orthorhombic FeCoPtNi (Pmmm) by optB88-vdW => net magnetic moment μ 1.4 μB per atom [observed: Fe0.25Co0.25Ni0.25Pt0.25 (alloy, Fm-3m): saturation moment per atom 1.464 μB (magnetization isotherm at 50 K)]
hexagonal GaSb (P6̄m2) by DFT-PBE => enthalpy of formation 0.1 eV atom⁻¹ [observed: GaSb (F-43m): formation enthalpy -41.8 kJ/mol, or -0.217 eV/atom (298 K)]
tetragonal HgGeSeTe (P4/mmm) by DFT-PBEsol => mean atomic volume 25 Å^3/atom
rhombohedral As₈Te₉ (R3̄m) by PBE+D3(BJ) => calculated density 6.548 g/cc, mean nearest-neighbor separation 2.833 Å, lattice parameter a 4.032 Å, cell length c 94.43 Å, avg. 1NN shell distance (As site) 2.862 Å
rhombohedral RbCd₄P₃ (R3̄m) by DFT-PBEsol => lowest zone-center optical phonon frequency (negative if imaginary) 39.20 cm⁻¹
orthorhombic Zr₃N₂O₃ (Cmc2₁), under biaxial strain of -2.25% in the (001) plane, other dimensions fixed by DFT-r2SCAN => mean nearest-neighbor separation 2.041 Å, smallest first-neighbour distance of nitrogen 2.010 Å, longest N bond length in the first coordination shell 2.214 Å
orthorhombic PtNiGeSi (Pmn2₁), +2.4% isotropic strain within the (001) plane by DFT-PBEsol => lattice parameter a 3.578 Å, lattice parameter b 5.647 Å, cell length c 5.701 Å, calculated density 10.22 g/cc, mean nearest-neighbor separation 2.410 Å, smallest first-neighbour distance of nickel 2.371 Å
ferroelectric LiTaO₃ (R3c), uniaxial strain ε = +0.75% along [112̄0] by DFT-PBE => electron band mass 1.05 m_e
orthorhombic CdZnSnO₄ (Pmma) by DFT-r2SCAN => θ_D from elastic constants 405.6 K
CuAu-type NbIr by DFT-PBEsol => density of electronic states g(E) within roughly 0.2 eV on either side of the Fermi level 0.826 states/eV per atom, average Fermi velocity 6.066 10⁵ m/s, Drude ħω_p (rms average over x, y and z) 7.685 eV, ħω_p,ab 7.734 eV, free-carrier plasma energy in the c direction 7.586 eV, orientationally averaged ρλ figure of merit 5.922 10⁻¹⁶ Ω m²
monoclinic Co₂Ni₅Al₇ (P2/m), +1.2% isotropic strain within the (010) plane by DFT (LDA) => longest Al bond length in the first coordination shell 2.913 Å, strain perpendicular to the (010) plane -1.299 %
orthorhombic Zr₄SiC (Imma), +0.8% isotropic strain within the (001) plane by DFT-PBEsol => calculated band gap 0.0 eV
trigonal TaNbC (P3̄m1), +0.75% isotropic strain within the (112̄0) plane by DFT-HSE06 => calculated band gap 0.0 eV
wurtzite InN by r²SCAN+D3(BJ) => mean atomic volume 15 Å^3/atom [observed: volume 15.39 Å³/atom (diffraction)]
Co3Al5 (Pm), -2% biaxial strain in the (001) plane by DFT-PBEsol (remark: doubtful) => elastic strain energy 10.30 meV/atom
α-Ga4GeO8 (C2/m), +2.25% shear strain between [010] and [001] by DFT-r2SCAN => calculated lowest direct band-gap energy E_dir 2.969 eV
double perovskite Cs2AgInF6 (Fm-3m) by DFT-PBE => B_0 40 GPa
orthorhombic Mo₃C₂ (Pnma) by MACE-MPA-0 (machine-learned potential) => mean atomic volume 11 Å^3/atom
TiMoS2Se2 (P3m1) by r²SCAN+rVV10 (remark: doubtful: it includes the strain energy of another functional's geometry) => enthalpy of formation -1.1 eV atom⁻¹
hexagonal Al₂PBr (P6̄m2) by DFT-PBE => calculated band gap 0.0 eV
Ti2NbS2Se4 (P3m1) by rev-vdW-DF2 => enthalpy of formation -1.2 eV atom⁻¹
monoclinic Sc₃AlO₆ (Cm), uniaxial strain ε = +0.8% along [010] by DFT-PBE => electron band mass 1.67 m_e
ZnO (F-43m), at 3 GPa by PBE0@PBE => calculated band gap 3.1 eV [observed: ZnO (zinc blende, F-43m) at ambient pressure: band gap 3.27 eV]
AgInAsCl (P3m1), -2% biaxial strain in the (0001) plane by DFT-r2SCAN => strain perpendicular to the (0001) plane 1.730 %